Simulation summary

K$_3$P [P6$_3$/mmc] (+1.2% (0001) biaxial strain) was studied in TPSS, where its computed band-gap energy equals 0.34 eV.

Experimentally, unstrained GaP (F-43m) has a volume of 20.24 Å³/atom (diffraction). wurtzite GaP [P63mc] (+3.6% biaxial strain in the (10-10) plane) was studied in DFT (LDA), where its mean atomic volume equals 21.1 Å3/atom.